Computed values

DFT-LDA gives Co9AuSn2 in P-3m1, trigonal a net magnetization of 0.96 μ_B/atom. DFT (r2SCAN) predicts that Cs2RbRhO6 in Fm-3m (+1% biaxial strain in the (001) plane) has a strain energy of 0.892 meV per atom and an average in-plane stress (σxx + σyy)/2 (tensile > 0) of 0.883 GPa. DFT (r2SCAN) predicts that Fe5Pt4Mn in P4/mmm, tetragonal has a theoretical density of 13.42 g/cc, an avg. NN distance rNN of 2.670 Å, a lattice parameter along the a axis of 2.730 Å, a c of 18.51 Å and an average distance from the Mn site to its 12 nearest neighbors of 2.675 Å. DFT (PBEsol) gives Ti2Co in I4/mcm an atomic volume of 14.3 Å^3/atom. As measured, Ti2Co (Fd-3m) has a volume of 12.70 Å³/atom (diffraction). DFT (PBEsol) gives La2Rh3Cd in R-3m, rhombohedral an elastic tensor component C33 of 210.7 GPa, an elastic tensor component C44 of 27.23 GPa, a Hill-averaged Poisson ratio of 0.364, a polycrystalline longitudinal elastic wave velocity vl of 4.129 km/s, a S-wave velocity of the polycrystalline material of 1.907 km/s and a Debye characteristic temperature from elastic data of 237.7 K. DFT (r2SCAN) predicts that Cd2AlNS2 in Cmc21, orthorhombic has an average electron effective mass of 0.21 m_e. DFT (r2SCAN) predicts that Ba2ZrNbO6 in P4/mmm, tetragonal has an average DOS within approximately ±0.2 eV of the Fermi level of 0.263 states/eV per atom. DFT (PBEsol) predicts that Ti8NiCd3 in P4/mmm, tetragonal has an atomic volume of 16.8 Å^3/atom. Hartree-Fock predicts that CaNbVO6 in P-1 (P-1 order with 67% unlike pairs) (remark: doubtful: it includes the strain energy of another functional's geometry) has a ΔE relative to the Cm configuration of -9.256 meV per atom. DFT (PBEsol) predicts that RuPt4NiAl4 in Amm2, orthorhombic (remark: without LO-TO splitting) has a highest optical phonon frequency at Γ of 367 cm⁻¹. DFT (r2SCAN) gives Co2Pd6Ni in Fmmm (+1.5% biaxial strain in the (001) plane) a lattice parameter along the a axis of 3.894 Å, a b lattice parameter of 11.40 Å, a c of 11.31 Å, a theoretical density of 10.78 g/cc, an avg. NN distance rNN of 2.604 Å and a min. Pd–1NN distance of 2.599 Å. hybrid DFT (HSE06) predicts that Ti6CO2 in P-31m, trigonal has a wavenumber of the lowest-lying optical phonon at the Brillouin zone centre (negative if imaginary) of 167.2 cm⁻¹. DFT (PBEsol) gives FeCo3Al2 in P4/mmm, tetragonal (+0.5% uniaxial deformation along [001]) an average DOS within approximately ±0.2 eV of the Fermi level of 0.402 states/eV per atom, a highest spin magnetic moment among all atomic sites of 2.765 μ_B, a spin-orbit-induced magnetic anisotropy energy (positive for an easy axis) of 0.030 meV per atom, a K_MCA (> 0 for an easy axis) of 0.433 MJ/m³, an element-resolved orbital moment for the most magnetic element of 0.050 μ_B and a strain energy of 0.170 meV per atom. SevenNet-0 (machine-learned potential) gives Au2In2Sb in P-3m1, trigonal ((0001) plane strained biaxially by +2%) a strain energy of 2.424 meV per atom and an average in-plane stress (σxx + σyy)/2 (tensile > 0) of 0.729 GPa. hybrid DFT (HSE06) predicts that MgBe2Zn2S5 in R3m (R3m order with 10% unlike pairs) has a theoretical band gap Eg of 3.74 eV. hybrid DFT (HSE06) gives Sr2ScPt4Ga3 in P-4m2, tetragonal (remark: doubtful: it includes the strain energy of another functional's geometry) a formation energy of -1.01 eV/atom. EAM (force field) gives ZrTa2Fe3 in P4/mmm an elastic tensor component C44 of 88.50 GPa, a Hill-averaged Poisson ratio of 0.349, a polycrystalline longitudinal elastic wave velocity vl of 4.312 km/s, a S-wave velocity of the polycrystalline material of 2.076 km/s and a Debye characteristic temperature from elastic data of 285.3 K. hybrid DFT (HSE06) predicts that ordered PbS0.2Se0.8 in C2/m, monoclinic ((001) plane strained biaxially by -1%) has a theoretical band gap Eg of 0.63 eV. PBEsol+SOC gives ordered Fe3Sn0.5Si0.5 in P4/mmm, tetragonal (ferromagnetic (100) sheets with alternating magnetization) an average DOS within approximately ±0.2 eV of the Fermi level of 1.058 states/eV per atom, a highest spin magnetic moment among all atomic sites of 2.664 μ_B, a largest single-atom μ_orb (magnitude) of 0.065 μ_B and an energy relative to the ferromagnetically initialized state of 91.51 meV per Fe atom. DFT (r2SCAN) gives Pt2NbGe2 in I4/mmm, tetragonal an average DOS within approximately ±0.2 eV of the Fermi level of 0.900 states/eV per atom. DFT (r2SCAN) predicts that LaCuOS in P4/nmm has an atomic volume of 16.9 Å^3/atom. Experiment gives LaCuOS (P4/nmm) a volume of 17.00 Å³/atom (diffraction). hybrid DFT (HSE06) predicts that Th2NAsO in P2/m has a ΔE relative to the P3m1 configuration of -0.350 meV per atom. DFT (PBEsol) predicts that RbFeCl3 in Pm-3m, cubic has a highest spin magnetic moment among all atomic sites of 3.221 μ_B. Experimentally, RbFeCl3 (P63/mmc) has an ordered moment of 2 μB (for Fe, 1.6 K, neutron powder diffraction). rev-vdW-DF2 predicts that MgGeIn2O5 in P3m1, trigonal has a theoretical direct band gap of 1.157 eV.